DFT results

Task: estimate the DFT-HSE06 result for BiBeO2F [P4mm].
Answer: calculated band gap 4.21 eV

Q: What does DFT-r2SCAN give for Li$_3$Au$_3$GeSb$_2$ [Imm2]?
A: The width of the clear window above the lowest plasmon is 0.00 eV, the width of the hyperbolic range of photon energy is 0.00 eV, the chroma C* is 36, the lightness L* is 89, the redness a* is -8 and the yellowness b* is 36.

Task: estimate the r2SCAN+U result for CrO$_2$H [R$\bar{3}$m].
Answer: magnetic moment 0.00 μB per atom

Q: What does r2SCAN+rVV10 give for BiTh$_2$AsN$_2$ [Amm2]?
A: The density is 9.49 g/cm³, the cohesive energy is 6.17 eV/atom and the states at Fermi level is 0.028 per eV per atom.

Task: estimate the r2SCAN with independent particles and HSE06's gap, at 589 nm result for Rb6(TeO3)TeF2 [R3m].
Answer: birefringence at 589 nm, if that lies below the direct gap 0.089 and refractive index at 589 nm, if that lies below the direct gap 1.88

Task: estimate the DFT-r2SCAN result for PbSe$_2$ [I4/mcm].
Answer: magnetic moment 0.00 μB per atom

Task: estimate the r2SCAN+rVV10 result for TlLaBrCl3 [Pmc21].
Answer: magnetic moment 0.00 μB per atom

Q: What does DFT-r2SCAN give for Rb$_2$WO$_4$ [C2/m]?
A: The volume is 20.4 Å³ per atom.
In experiments on it, the volume is 20.38 Å³/atom (diffraction).